Calculated properties

1. Ba2PtIrN2 (space group #131): r²SCAN formation energy from the elements -0.75 eV/atom
2. AgI (space group #194): r2SCAN+rVV10 low-frequency dielectric constant 17.8 [lab value: AgI (sphalerite, F-43m): static permittivity 10]
3. KLi2Cu3P2 (space group #166): HSE06 computed band gap E_g 0.89 eV
4. rhombohedral AgSbTe2: HSE06 crystallographic density D_x 7.11 g/cm³, energy relative to the most stable decomposition products 28 meV per atom [lab value: AgSbTe2 (Fm-3m): density 7.12 g/cm³ (composition may be Ag19Sb29Te52)]
5. Sn(SeO3)2 (space group #14): HSE06 computed direct gap E_g^dir 5.25 eV
6. PrNi2Si2 (space group #139): r²SCAN (remark: 4f levels left out) computed band gap E_g 0.00 eV
7. CaIn7Ga (space group Fmm2): r²SCAN solar absorptance of a flat surface 14 %, plasmonic quality factor −ε_1/ε_2 at 633 nm 1.86, reflectance at 633 nm 85 %, visible light transmission (VLT) at 10 nm film thickness 17 %, 633 nm reflectivity contrast between light polarizations 6 points, mean interband contribution to Im ε between 800 and 2500 nm 79.3
8. K2P3 (space group #69): r2SCAN+rVV10 computed Kane energy parameter of the lowest vertical band-to-band transition 0.02 eV
9. Ca3PN (space group #167): r2SCAN+rVV10 atomic volume 20.6 Å^3/atom [lab value: Ca3PN (Pm-3m): volume 21.16 Å³/atom (diffraction)]
10. CsLaGeTe4 (space group P21): r²SCAN atomic volume 40.6 Å^3/atom
11. Ni6GaTe2 (space group #107): PBEsol λ_ep⟨(ħω)²⟩ 61 meV², logarithmic average phonon frequency ω_log 14.2 meV
12. LiTlI2 (space group #140): r2SCAN+rVV10 crystallographic density D_x 5.86 g/cm³, energy relative to the most stable decomposition products 5 meV per atom, atomization energy per atom 2.74 eV/atom
13. BeAs9 (space group #156): r2SCAN, from the optical spectrum ħω_p (Drude) 2.28 eV
14. LiSnCl3 (space group #148): PBE formation energy from the elements -1.33 eV/atom
15. CsCl-type ThBi: r2SCAN, for the best-conducting or the mean polarisation (remark: above a zero of ε1 at 0.59 eV that is too damped to count) energy of the lowest-lying plasmon mode for the most conducting or the mean polarization 8.47 eV
16. NaCd3Sn (space group #139), wavelength: 1550, thickness: 10: r²SCAN plasma energy (minimum over polarisation directions) 2.20 eV, ratio of the second-largest to the largest principal plasma energy 1, reflectance at 1550 nm 67 %, plasmonic quality factor −ε_1/ε_2 at 1550 nm 0.07, CIE L* 84, a* (redness/greenness) 0.00